{"compound": "ordered In₀.₅Ga₀.₅N", "space_group": "R3m", "system": "(0001) biaxial strain, ε = +2%", "method": "HSE06", "calculated minimum vertical band gap [eV]": 1.178, "experiment": "In0.5Ga0.5N (alloy, wurtzite, P63mc): band gap = 1.75 eV (film, 295 K, optical absorption)"}
{"compound": "MgAl₂SnO₆ (magnesium aluminum tin oxide)", "space_group": "R3", "system": "(0001) biaxial strain, ε = +0.5%", "method": "PBEsol", "calculated minimum vertical band gap [eV]": 3.290}
{"compound": "W4S5Se3", "space_group": "P3m1", "system": "at 1 GPa", "method": "LDA", "calculated minimum vertical band gap [eV]": 0.627}
{"compound": "FrAu₂CuSe₂ (francium gold copper selenide)", "space_group": "C2/m", "system": "uniaxial [010] strain of -2%", "method": "r2SCAN", "calculated minimum vertical band gap [eV]": 1.788}
{"compound": "CdZn₅S₄Te₂", "space_group": "Cm", "method": "HSE06", "calculated minimum vertical band gap [eV]": 1.795}
{"compound": "InAl₂B₂N₅", "space_group": "Imm2", "system": "uniaxial [001] strain of -3%", "method": "HSE06", "calculated minimum vertical band gap [eV]": 3.592, "elastic strain energy [meV atom⁻¹]": 9.064, "uniaxial stress (+ tensile, − compressive) [GPa]": -10.26}
{"compound": "hexagonal MoSi₂", "method": "PBEsol0", "calculated minimum vertical band gap [eV]": 1.801}
{"compound": "Cu₂GaAlOSe₃", "space_group": "P1", "system": "in the Cu₂InAlOSe₃ lattice", "method": "r2SCANh", "calculated minimum vertical band gap [eV]": 1.481}
{"compound": "HgCd₂STe₂", "space_group": "C2", "method": "HSE06", "calculated minimum vertical band gap [eV]": 1.231, "hole effective mass m_h* harmonically averaged over directions [m₀]": 0.419}
{"compound": "Sr₂PdCuN (strontium palladium copper nitride)", "space_group": "P4/mmm", "method": "HSE06", "remark": "doubtful", "calculated minimum vertical band gap [eV]": 0.836}
{"compound": "NaBeP (sodium beryllium phosphide)", "space_group": "P6₃/mmc", "method": "MS2", "calculated minimum vertical band gap [eV]": 2.349}
{"compound": "ZrO₂ (zirconium oxide)", "space_group": "P4₂/nmc", "system": "strained +3% in shear between [100] and [001]", "method": "LDA", "calculated minimum vertical band gap [eV]": 3.908, "experiment": "ZrO2 (tetragonal, P42/nmc): smallest direct gap = 5.87 eV (film, nanostructure, 5 nm layers in Al2O3 nanolaminate, Al2O3 absorption subtracted, optical transmission and reflection)"}
{"compound": "Ca₂P₂O₇", "space_group": "C2/m", "method": "r2SCAN", "calculated minimum vertical band gap [eV]": 6.207}
{"compound": "wakefieldite (YVO₄)", "method": "r2SCAN+D3(BJ)-ATM", "calculated minimum vertical band gap [eV]": 3.347, "experiment": "band gap = 3.8 eV"}
{"compound": "Ba₂CaO₃ (barium calcium oxide)", "space_group": "Immm", "method": "DSH", "calculated minimum vertical band gap [eV]": 4.739}
{"compound": "Cs₂HgS₂ (cesium mercury sulfide)", "space_group": "I4/mmm", "method": "PBEsol", "calculated minimum vertical band gap [eV]": 2.115}
{"compound": "Sc₂SbAsO₆", "space_group": "R3m", "system": "(101̄0) biaxial strain, ε = +0.8%", "method": "DSH", "calculated minimum vertical band gap [eV]": 6.293}
{"compound": "Zn₃Se₂Te", "space_group": "Imm2", "method": "HSE06", "calculated minimum vertical band gap [eV]": 1.984}
{"compound": "PS", "space_group": "C2/c", "system": "at 2 GPa", "method": "LDA", "calculated minimum vertical band gap [eV]": 1.294}
{"compound": "Al₂TeSe₄", "space_group": "I4/m", "system": "(001) biaxial strain, ε = +2%", "method": "PBEsol", "calculated minimum vertical band gap [eV]": 1.777}
{"compound": "NaLaAuBi", "space_group": "F-43m", "method": "HSE06", "calculated minimum vertical band gap [eV]": 0.588}
{"compound": "HgMgC₄N₄S₄", "space_group": "I4̄", "method": "DD-r2SCANH", "calculated minimum vertical band gap [eV]": 5.213}
{"compound": "Mg₃ZnS₃Te", "space_group": "R3m", "method": "HSE06", "calculated minimum vertical band gap [eV]": 2.762}
{"compound": "MgZn₃Se₃Te", "space_group": "Amm2", "method": "PBEsol", "calculated minimum vertical band gap [eV]": 1.131}